First-principles data

## tetragonal Hf3ZrRh2 [P4/mmm], (110) slab, 6.9 Å thin film
r2SCAN results
surface energy: 1.7 J/m2

## monoclinic C4N2H12Br [P21/c]
r2SCAN results
average volume per atom: 9 Å^3/atom
experiment: volume 9.16 Å³/atom (100 K, diffraction)

## antiperovskite Ca3GeN, Si(Ge), 1 of 8 replaced
r2SCAN+rVV10 results
mean density of states in a window of roughly ±0.4 eV centred on E_F: 0.638 states/eV per atom

## Hf2GeSb [R3m]
BEEF-vdW results
mean density of states in a window of roughly ±0.4 eV centred on E_F: 0.517 states/eV per atom

## orthorhombic Ca3FeN3 [Cmcm], (001) slab, 5.0 Å thin film
MS1 results
workfunction: 2.9 eV

## tetragonal Pt5Ag4 [I4/mmm], (100) slab, 8.5 Å thin film
HSE06 results
calculated band gap: 0.0 eV

## orthorhombic ZrMoSi [Pnma], (100) slab, 3.5 Å thin film
BLYP results
workfunction: 2.5 eV

## Si5C3 [I-42m], neutral C-on-Si antisite (4-fold site), 32-atom cell, C-rich
LDA results
remark: doubtful: it includes the strain energy of another functional's geometry
formation enthalpy: -0.7 eV

## MgZrCo [Cmcm]
r2SCAN results
mean density of states in a window of roughly ±0.4 eV centred on E_F: 0.677 states/eV per atom

## monoclinic Si7Ge2Sn5 [Cm]
AM05 results
calculated electronic gap between occupied and empty levels: 0.000 eV

## trigonal Cd3SSe2 [P3m1]
r2SCAN results
calculated largest energy gap near the Fermi level: 1.123 eV
calculated electronic gap between occupied and empty levels: 1.123 eV

## monoclinic InGaAlP3 [Cc], V(Al) (q = 0), vs. pure elements, 36 atoms/cell
PBEsol+D3 results
remark: doubtful: it includes the strain energy of another functional's geometry
formation enthalpy: 4.8 eV

## tetragonal BaAu3Si [I4mm]
r2SCAN results
unit-cell edge length a: 4.713 Å
cell parameter along the c axis: 10.19 Å

## chalcopyrite ZnGeP2 [I-42d], Si substituting for Zn, 1 in 8
r2SCAN+SOC results
remark: doubtful
substitution energy: 2.2 eV

## tetragonal Rb2NiCl5 [I4mm], (100) slab, 14.1 Å thin film
r2SCAN+rVV10 results
largest local magnetic moment (spin contribution): 0.865 μ_B

## hexagonal Sc2RuAl3 [P63/mmc], Cd(Al), 16.7% Cd doping
LDA results
remark: doubtful: the average over energy may be far from the value at the Fermi level itself, and can even change the other way
mean density of states in a window of roughly ±0.4 eV centred on E_F: 0.685 states/eV per atom